Simulation summary

calcite-type VBO₃ was studied in rVV10, where its formation energy equals -2.50 eV atom⁻¹.

Mg3(BO3)2 (Pnnm) was studied in HSEsol, where its electronic part of the relative permittivity (εel) equals 2.73.

Within rev-vdW-DF2, eta-TiNi₃ is found to have a volume of 11.5 A^3/atom. As measured, it has a volume of 11.67 Å³/atom (diffraction).

Within PBE0, gahnite (ZnAl₂O₄) (using the r²SCAN-relaxed structure) is found to have a calculated smallest valence-to-conduction band separation at the same k-point of 6.72 eV.

cubic RbBi₂ (Fd3̄m) was studied in HSE06 hybrid DFT, where its volume equals 37.3 A^3/atom.

β-K2SO4-type Tl₂SeO₄ was studied in DFT-LDA (remark: it relaxed far from the starting structure), where its compression modulus equals 39 GPa.

Within optB86b-vdW, beta-SeCl₄ is found to have a cell length a of 16.266 Å, a b of 9.996 Å, a lattice parameter c of 14.584 Å and a lattice angle β of 116.73 deg.

Cu2MnAl Heusler alloy (Fm-3m) was studied in DFT (PBE), where its formation energy equals -0.12 eV atom⁻¹.

orthorhombic BaAg₂SnS₄ (I222) was studied in r²SCAN+D4, where its formation energy equals -0.94 eV atom⁻¹.

Fe2SiO4 (Pnma) was studied in r²SCANh (remark: in its own antiferromagnetic order), where its magnetic moment per atom equals 0.00 Bohr magnetons per atom.

K2AgIn3Se6 (C2/c) was studied in PBE+D3, where its cell length a equals 11.663 Å, its b equals 11.665 Å, its lattice parameter c equals 21.352 Å and its lattice angle β equals 98.18 deg.

Within r²SCAN+rVV10, rhombohedral KIO₃ is found to have a calculated smallest valence-to-conduction band separation at the same k-point of 2.76 eV. In the lab, KIO3 (P1) shows an optical gap of 4.02 eV (single crystal, 298 K, optical absorption edge).

SrMgSnSe4 (Fdd2) was studied in optB88-vdW, where its cell length a equals 21.922 Å, its b equals 22.051 Å and its lattice parameter c equals 13.512 Å. In the lab, it shows a = 21.76, b = 21.858, c = 13.406 Å (293 K, diffraction, on the paper's own axes).

trigonal CaMg₂Bi₂ (P3̄m1) was studied in r²SCAN+rVV10, where its formation energy equals -0.70 eV atom⁻¹.

cubic BP was studied in PBE0, where its formation energy equals -0.49 eV atom⁻¹. Experimentally, it has a formation enthalpy of -115.5 kJ/mol (cubic, 298 K).

D03 Fe₃Ga was studied in LAK, where its spin moment per Fe atom equals 3.04 Bohr magnetons. Experiment gives it an ordered moment of 2.5 μB (for Fe).

Within DFT (PBE), tetragonal CdSiP₂ (I4̄2d) is found to have a calculated smallest valence-to-conduction band separation at the same k-point of 1.43 eV. As measured, it has a smallest direct gap of 2.71 eV (chalcopyrite, 90 K, thermoreflectance).

CuMnO2 (C2/m) was studied in r²SCAN+rVV10, where its calculated E_gap equals 0.85 eV.

chalcopyrite CuGaS₂ was studied in HSE06+D3, where its compression modulus equals 90 GPa. Experiment gives CuGaS2 (I-42d) a bulk modulus of 94 GPa (chalcopyrite).

hexagonal Eu₉MgB₂₀O₄₁S₂ (P6₃/m) was studied in r²SCAN+rVV10, where its spin moment per Eu atom equals 6.35 Bohr magnetons.

CoSn-type RhPb was studied in DFT (PBE), where its cell length a equals 5.754 Å and its lattice parameter c equals 4.522 Å. When it is measured, a = 5.678, c = 4.428 Å (diffraction).

orthorhombic BeAl₂O₄ (Pnma) was studied in revPBE, where its compression modulus equals 204 GPa. As measured, it has a bulk modulus of 242 GPa (chrysoberyl, single crystal, isothermal, pressure derivative assumed 4, static compression).

low-temperature GeS₂ (Fdd2) was studied in HSE06 hybrid DFT (remark: it relaxed far from the starting structure), where its cell length a equals 10.998 Å, its b equals 22.782 Å and its lattice parameter c equals 8.288 Å. Measurements on it find a = 11.66, b = 22.34, c = 6.86 Å (diffraction, on the paper's own axes).

Within r²SCANh, spinel MgCr₂O₄ is found to have a volume of 10.3 A^3/atom. When it is measured, the volume is 10.32 Å³/atom (293 K, diffraction).